Sc2H2IBr3 (space group P3m1) | rVV10 | elastic constant C13: 9.55 GPa | elastic constant C33: 39.69 GPa | elastic constant C44: 6.78 GPa | Poisson's ratio (Hill average): 0.279
Ge5Si2C (space group Cmm2), at 8 GPa | DFT (r2SCAN) | volume: 18 Å³ per atom
InLaSe2 (space group P21/m) | DFT (r2SCAN) | static permittivity: 29
CdGePAs (space group I212121) | r2SCAN+rVV10 | energy of formation: -0.1 eV per atom
SnInNb (space group Cmcm) | vdW-DF-C09 (remark: doubtful: it includes the strain energy of another functional's geometry) | energy of formation: 0.0 eV per atom
EuSb2O4I (space group P4/mmm) | DFT (r2SCAN) | net moment: 0.8 μB per atom
InHg2CuTe4 (space group I-42m) | PET-OMAD-S (machine-learned potential) (remark: without LO-TO splitting) | top optical phonon: 170 cm⁻¹
Cu (space group R-3m) | EAM (force field) | energy relative to the fcc structure: 5.23 meV/atom
TiHf2Hg (space group P4/mmm) | DFT-LDA | computed band gap: 0.0 eV
ordered Cd0.25Zn0.75Te (space group P-4m2) | LDA+U (remark: doubtful) | mean electronic relative permittivity: 8.978 | long-wavelength refractive index (mean over directions): 2.996
Ga3N2As (space group P3m1), -2% biaxial strain in the (10-10) plane | DFT (PBEsol) | density of states within about 0.4 eV of the Fermi level: 0.118 states/eV per atom | energy relative to the unstrained cell: 7.356 meV/atom | mean in-plane stress, positive in tension: -4.462 GPa
ordered ZnSnP1.5As0.5 (space group C2) | PET-MAD-S 1.6 (machine-learned potential) | bulk modulus: 64 GPa
InScS3 (space group Cmc21) | HSE06+D3(BJ) | computed smallest direct gap: 2.745 eV
rhombohedral Ni3C, +1% equibiaxial strain in (10-10) | PET-OMAD-S (machine-learned potential) | volume: 10 Å³ per atom
W2Mo5Nb (space group P-4m2) | hybrid DFT (HSE06) (remark: doubtful) | energy of mixing from Nb3W and Mo3W in the Pm-3n structure: -34.93 meV/atom
Rb3Cl2Br (space group P-3m1) | mTASK (remark: doubtful) | hole mass (harmonic mean over directions): 4.739 m_e
La2YFe3Si6 (space group C2/m) | MS0 | energy of formation: -0.4 eV per atom
PbAg2Se2Te (space group Cmc21) | DFT-LDA | volume: 29 Å³ per atom
In2AlGaS6 (space group P1) | EV93 | mean electron mass: 0.33 electron masses
Co3WSi4 (space group R3) | DFT (r2SCAN) | lowest optical phonon at the zone centre (negative if imaginary): 128.9 cm⁻¹
YZnIn2 (space group P4/mmm) | DFT (PBEsol) | computed band gap: 0.0 eV
GaRu2V (space group Fm-3m) | hybrid DFT (HSE06) | lowest optical phonon at the zone centre (negative if imaginary): 201.9 cm⁻¹
CsRbGa2O4 (space group I-4) | DFT (PBEsol) | elastic constant C33: 71.66 GPa | elastic constant C44: 30.68 GPa | Poisson's ratio (Hill average): 0.329 | longitudinal speed of sound in a polycrystal: 4.494 km/s | transverse speed of sound in a polycrystal: 2.271 km/s | elastic Debye temperature: 295.9 K
wurtzite BAs (space group P63mc) | DFT (PBEsol) | volume: 14 Å³ per atom [experiment: BAs (F-43m): volume 13.63 Å³/atom (diffraction)]